Computed values

With DFT (PBEsol), we obtain for trigonal CuNi4Co3 in No. 156 a magnetic moment of 0.94 μ_B/atom.
Calculations on 1T-VLiS2 with HSE06 hybrid DFT (remark: not the ground state) yield a magnetic moment of 0.50 μ_B/atom.
With SCAN, we obtain for B2 AlNi in Pm-3m (on the lattice of AlCu) a magnetic moment of 0.00 μ_B/atom.
With PBE+U, we obtain for rhombohedral Ni2FeTeO6 in No. 146 (+2% biaxial strain in the (0001) plane) (remark: not the ground state; doubtful) a magnetic moment of 0.81 μ_B/atom.
Calculations on tetragonal Ni3PtFe in No. 107 (+1% biaxial strain in the (001) plane) with DFT (PBE) yield a magnetic moment of 0.98 μ_B/atom.
With DFT (PBE), we obtain for CoNiCu in I4mm a magnetic moment of 0.74 μ_B/atom.
Calculations on monoclinic CrCaF5 in No. 15 with r2SCAN meta-GGA yield a magnetic moment of 0.00 μ_B/atom.
Calculations on trigonal Cu5MgO6 in No. 156 with BLYP yield a magnetic moment of 0.01 μ_B/atom.
Calculations on tetragonal TaFeBa2O6 in No. 123 with MS2 (remark: not the ground state) yield a magnetic moment of 0.46 μ_B/atom.
Calculations on K2MnC2O6 in Fdd2 with r2SCAN meta-GGA yield a magnetic moment of 0.00 μ_B/atom.
Calculations on tetragonal Cd2Pt9Gd in No. 127 with PBE+U yield a magnetic moment of 0.58 μ_B/atom.
With DFT (PBEsol), we obtain for rhombohedral Al2Pt4RuMn in No. 166 (remark: doubtful) a magnetic moment of 0.44 μ_B/atom.
With PBE+U, we obtain for cubic Fe4MnMgO8 in No. 216 a magnetic moment of 1.07 μ_B/atom.
With DFT (PBEsol), we obtain for rhombohedral Ni3SeO6 in No. 146 a magnetic moment of 0.20 μ_B/atom.
With DFT-LDA, we obtain for trigonal Sn2VS6 in No. 164 (-3% uniaxial strain along [11-20]) a magnetic moment of 0.11 μ_B/atom.
With DFT (PBEsol), we obtain for orthorhombic MnNF in No. 31 (+1% uniaxial strain along [001]) a magnetic moment of 0.65 μ_B/atom.
With LAK, we obtain for Mn2AlSb in P21 (on the lattice of Mn2AlAs) a magnetic moment of 1.18 μ_B/atom.
Calculations on cubic NiFe in No. 221 (on the lattice of FePd) with revTPSS yield a magnetic moment of 1.91 μ_B/atom. In experiments on unstrained NiFe (alloy, Fm-3m), the saturation moment per atom is 1.64 μB (magnetic induction).
Calculations on cubic AgNiAu2 in No. 216 (on the lattice of Cu2NiAg) with DFT (PBE) yield a magnetic moment of 0.00 μ_B/atom.
With DFT-LDA, we obtain for a sheet of Cr4S3OBr4 (+1% biaxial strain in its plane) a magnetic moment of 1.00 μ_B/atom.
With DFT (PBE), we obtain for cubic RuCaO3 in No. 221 (remark: doubtful) a magnetic moment of 0.37 μ_B/atom.
With DFT (PBEsol), we obtain for orthorhombic NiCoFe in No. 38 (+3% biaxial strain in the (001) plane) a magnetic moment of 1.61 μ_B/atom. Experimentally, unstrained Fe0.333Co0.333Ni0.333 (alloy, Fm-3m) has a saturation moment per atom of 1.702 μB (5 K, SQUID magnetometry).
With PBE+U, we obtain for tetragonal Ni8Cr3CdO16 in No. 115 a magnetic moment of 0.71 μ_B/atom.
With DFT (PBEsol), we obtain for O3-type FeNaO2 (remark: not the ground state) a magnetic moment of 1.18 μ_B/atom. As measured, it has a saturation moment per atom of 1.25 μB (in a saturating field, pulsed-field magnetization to 25 T).